HSE06 gives RhGa3 (space group P42/mnm) a formation energy from the elements of -0.58 eV atom⁻¹. In experiments on RhGa3 (P42/mnm), the formation enthalpy is -0.465 eV per atom (by direct synthesis calorimetry).
HSEsol predicts that CrSc$_{3}$O$_{6}$ (space group #148) has a formation energy from the elements of -3.50 eV atom⁻¹.